DFT results

1. tetragonal ordered PtSe0.75S0.25 in I-42m: r²SCAN theoretical density 10.43 g/cm3, mean nearest-neighbor separation 2.384 Å, cell length a 5.126 Å, unit-cell parameter c 12.71 Å, average distance from S to its 4 nearest neighbors 2.361 Å, average distance from Se to its 4 nearest neighbors 2.428 Å
2. NiIn2 in I4/mcm: r²SCAN theoretical density 8.592 g/cm3, mean nearest-neighbor separation 2.701 Å, cell length a 6.315 Å, unit-cell parameter c 5.589 Å, mean bond length between the Ni site and its 10 nearest neighbours 2.720 Å
3. rocksalt ZrN in Fm-3m, (110) in-plane biaxial strain of +1.6%: r²SCAN theoretical density 7.101 g/cm3, mean nearest-neighbor separation 2.298 Å, shortest N nearest-neighbour distance 2.298 Å, largest N–ligand distance in the first coordination shell 2.330 Å, (110) out-of-plane strain -1.152 %; vs lab value: unstrained ZrN (fcc, Fm-3m): density = 7.09 g/cm³
4. hexagonal AlNiY in P-62m: r²SCAN theoretical density 5.356 g/cm3, mean nearest-neighbor separation 2.680 Å, cell length a 6.947 Å, unit-cell parameter c 3.885 Å, mean first-shell distance at the Ni site 2.740 Å; vs lab value: a = 7.039 Å (single crystal, single-crystal X-ray diffraction)
5. RbLiHgF6 in P312: r²SCAN theoretical density 4.348 g/cm3, mean nearest-neighbor separation 2.112 Å, cell length a 5.392 Å, unit-cell parameter c 6.174 Å, mean bond length between the Rb site and its 6 nearest neighbours 2.801 Å
6. orthorhombic Ag8VNb in Cmmm: r²SCAN theoretical density 9.923 g/cm3, mean nearest-neighbor separation 2.788 Å, cell length a 3.995 Å, unit-cell parameter b 21.68 Å, unit-cell parameter c 3.892 Å, mean bond length between the Ag site and its 12 nearest neighbours 2.885 Å
7. triclinic ordered PtI0.75Br1.25 in P1: r²SCAN theoretical density 6.888 g/cm3, mean nearest-neighbor separation 2.490 Å, cell length a 6.450 Å, unit-cell parameter b 6.786 Å, unit-cell parameter c 8.796 Å, average distance from I to its 2 nearest neighbors 2.602 Å
8. tetragonal ZnBeSi2Sb4 in I-4: r²SCAN theoretical density 4.933 g/cm3, mean nearest-neighbor separation 2.518 Å, cell length a 5.933 Å, unit-cell parameter c 11.81 Å, mean bond length between the Sb site and its 4 nearest neighbours 2.566 Å